Computed values

## Sr₂HgZn₂(PO₄)₂(TeO₃)₂ [P2₁/c, no. 14]
r2SCAN+rVV10 results
volume: 14.3 Å³ per atom

## YNiRh2B [P4/mmm]
r2SCAN meta-GGA results
volume: 13.9 Å³ per atom

## LiCu₂PSe₄ [I4̄2m, no. 121]
r2SCAN+rVV10 results
volume: 20.9 Å³ per atom

## Pd₆CuTe [C2/m, no. 12]
r2SCAN meta-GGA results
volume: 15.4 Å³ per atom

## Ag3VO4 [C2/c]
HSEsol results
volume: 14.3 Å³ per atom
observed: volume 14.58 Å³/atom (100 K, diffraction)

## Y₇ScPd₄₀Sn₈ [I4/mmm, no. 139]
r2SCAN meta-GGA results
volume: 17.9 Å³ per atom

## ThIr₃Si₂ [P6/mmm, no. 191]
r2SCAN+rVV10 results
volume: 16.5 Å³ per atom

## Cu16Mg8RhGe7Te32 [I-42m]
r2SCAN+rVV10 results
volume: 27.9 Å³ per atom

## Sc5In2Bi2 [Cmce]
r2SCAN meta-GGA results
volume: 24.9 Å³ per atom

## Hf₂ZrN₄ [Cmcm, no. 63]
r2SCANh results
volume: 11.9 Å³ per atom

## HfAu₂ [I4/mmm, no. 139]
r2SCAN meta-GGA results
volume: 18.3 Å³ per atom

## LiY₄Zn₃ [I4/mmm, no. 139]
r2SCAN meta-GGA results
volume: 23.2 Å³ per atom

## Os3AlSi2 [P4/mmm]
r2SCAN meta-GGA results
volume: 12.9 Å³ per atom

## Ac₂InTe [Cmcm, no. 63]
r2SCAN+rVV10 results
volume: 36.9 Å³ per atom

## Rb₂₄La₇TiSb₁₆O₄₈ [C2/m, no. 12]
r2SCAN meta-GGA results
volume: 21.1 Å³ per atom

## Sr₂Sc₂O₅ [C2/m, no. 12]
r2SCAN meta-GGA results
volume: 14.7 Å³ per atom

## Mg₂Pt₃Ga [R3̄m, no. 166]
r2SCAN meta-GGA results
volume: 16.6 Å³ per atom

## ScRhZn [Cmcm, no. 63]
r2SCAN meta-GGA results
volume: 16.5 Å³ per atom

## MgPt₂Ge [P6₃/mmc, no. 194]
r2SCAN meta-GGA results
volume: 16.6 Å³ per atom

## Ti₆Si₂O [P6̄2m, no. 189]
r2SCAN meta-GGA results
volume: 14.2 Å³ per atom

## Li2ZrO3 [C2/c]
r2SCAN+rVV10 results
volume: 10.2 Å³ per atom

## BaAc₅Te₈ [I4̄, no. 82]
r2SCAN+rVV10 results
volume: 35.8 Å³ per atom

## BaSr₄O₅ [I4/m, no. 87]
r2SCAN meta-GGA results
volume: 18.0 Å³ per atom

## Ni₁₅Zn₄Al [P4/mmm, no. 123]
r2SCAN meta-GGA results
volume: 11.0 Å³ per atom

## Ba₃Sc₂MoO₉ [P3̄m1, no. 164]
r2SCAN meta-GGA results
volume: 14.0 Å³ per atom

## GaMoO₂ [P2/c, no. 13]
r2SCAN meta-GGA results
volume: 11.5 Å³ per atom

## Ir₂B [P6₃/mmc, no. 194]
DFT-LDA results
volume: 11.5 Å³ per atom

## AgInMo₂O₈ [C2/c, no. 15]
HSE06 hybrid DFT results
volume: 16.7 Å³ per atom

## Sr₂Eu₂In₂N [I4₁/amd, no. 141]
r2SCAN+rVV10 results
volume: 27.9 Å³ per atom

## LaPt₃Ga₂ [P6/mmm, no. 191]
r2SCAN meta-GGA results
volume: 18.3 Å³ per atom

## Cu8Al7NbO16 [R-3m]
B3LYP results
volume: 10.7 Å³ per atom

## CrNiB [Cmcm, no. 63], no spin
r2SCAN meta-GGA results
volume: 9.0 Å³ per atom